Simulation summary

- sinoite (disilicon dinitride oxide), [100] axis strained uniaxially by -2%: GW (G₀W₀@PBE) computed E_gap 7.1 eV
- ordered SnS₀.₅Se₀.₂₅Te₀.₂₅ (Pmmm, no. 47): DFT (PBE) ΔH_f -0.3 eV/atom
- B₃GaN₃P (P3m1, no. 156): PBE+D3(BJ) volume 11 A^3/atom
- NiAl₃ (nickel trialuminide) (R3̄m, no. 166), under biaxial strain of +0.75% in the (0001) plane: DFT (LDA) volume 14 A^3/atom
- NaGe2 (P-3m1): DFT (PBE) bulk modulus K 31 GPa
- ordered W₀.₂₅Mo₀.₇₅Se₂ (P6̄m2, no. 187), under biaxial strain of +1.5% in the (0001) plane: PBE0@PBE computed E_g^dir 2.450 eV
- MgHg4O5 (R3m): DFT (PBE) volume 17 A^3/atom
- gamma-silicon nitride, under biaxial strain of +1.5% in the (001) plane: non-SCC DFTB (tight binding) volume 9 A^3/atom [experiment: unstrained Si3N4 (P63/m): volume = 10.40 Å³/atom (295 K, diffraction)]
- Br₂CuFTa (Pmmm, no. 47): rSCAN (remark: doubtful: it includes the strain energy of another functional's geometry) ΔH_f -0.7 eV/atom
- Cu₂La (P6/mmm, no. 191): SCAN (remark: doubtful: it includes the strain energy of another functional's geometry) ΔH_f -0.2 eV/atom
- COTiZn (R3m, no. 160): DFT (PBE) stiffness matrix element C44 29.82 GPa
- MgZnO2 (C2/m): PW91 computed E_gap 2.1 eV [experiment: Mg0.5Zn0.5O (alloy): band gap = 4.5 eV (film, metastable solid solution)]
- Co₂Fe₃Ni₇ (Pmmm, no. 47), under biaxial strain of -3% in the (001) plane: MACE-MPA-0 (machine-learned potential) volume 11 A^3/atom
- ordered Ga₀.₆Al₀.₄P₀.₈As₀.₂ (R3m, no. 160): r2SCAN+SOC (remark: doubtful: it includes the strain energy of another functional's geometry) ΔH_f -0.6 eV/atom
- GeZn₂ (Fm3̄m, no. 225): WC electronic density of states near the Fermi level (within about 0.2 eV) 0.217 states/eV per atom, mean magnitude of the group velocity on the Fermi surface 10.32 10⁵ m/s
- SnSiO4 (I-4), on the lattice of GeSiO4: DFT (PBE) computed E_g^dir 3.627 eV
- ordered ZrW₀.₅Mo₀.₅N₂ (Cm, no. 8), under biaxial strain of -0.5% in the (001) plane: DFT (r2SCAN) volume 11 A^3/atom
- AlInN₆Sc₄ (Pm, no. 6): PW91 computed E_gap 0.9 eV
- Cd4HgS5 (P3m1), P3m1 order with 10% unlike pairs: PET-OMAD-S (machine-learned potential) volume 25 A^3/atom
- NiTa₂O₆ (nickel tantalate) (P1̄, no. 2): PBEsol0 computed E_gap 4.8 eV
- Pb₃Se₂Te (P3̄m1, no. 164), under biaxial strain of +0.75% in the (0001) plane: DFT (r2SCAN) energy difference ΔE with respect to the unstrained lattice 0.735 meV/atom, mean biaxial stress (tension positive) 0.527 GPa
- rhombohedral germanium selenide: GW (G₀W₀@PBE) (remark: doubtful: the step to a band edge, which was taken from another method's bands, may not hold here) computed E_gap 0.2 eV [experiment: GeSe (orthorhombic, Pnma): band gap = 1.16 eV]
- ordered Sn₀.₂₅Si₀.₇₅O₂ (Fmm2, no. 42), under an applied pressure of 2 GPa: DFT (PBE) volume 20 A^3/atom
- BiBrCd₂ (P6̄m2, no. 187), keeping the Mn₂BiBr lattice: DFT (PBE) DOS(E_F) 0.417 states/eV per atom, mean magnitude of the group velocity on the Fermi surface 5.786 10⁵ m/s
- 4H-silicon carbide, under biaxial strain of -0.8% in the (112̄0) plane: DFT (PBE) hole effective mass m_h* harmonically averaged over directions 0.652 m_0 [experiment: unstrained SiC (4H, P63mc): hole mass = 1 m_e (300 K)]
- Pb4SeTe3 (C2/m): PET-OMAD-S (machine-learned potential) ΔH_f -0.4 eV/atom
- Nb₂Pd₃Se₈ (Pbam, no. 55), under biaxial strain of -3.6% in the (010) plane: PBE0 computed E_g^dir 1.380 eV
- CdPbSeTe (Amm2, no. 38): DFT (PBEsol) volume 29 A^3/atom
- Cd₂HgSTe₂ (P3m1, no. 156): DFT (r2SCAN) volume 32 A^3/atom
- ordered W₀.₅Mo₀.₅O₃ (Amm2, no. 38), under biaxial strain of +1% in the (001) plane: CHGNet 0.3.0 (machine-learned potential) wavenumber of the lowest-lying optical phonon at the Brillouin zone centre (negative if imaginary) -40.26 1/cm
- FeO₆Pb₂Ta (Fm3̄m, no. 225): LDA+U (remark: not the ground state) maximum site-projected spin moment 4.197 μB [experiment: FeO6Pb2Ta (alloy, R3m): ordered moment = 3.08 μB (for Fe, 10 K, neutron powder diffraction)]
- Na3SI (R3), on the lattice of Ag3SI: DFT (PBE) elastic Debye temperature θ_D 221.4 K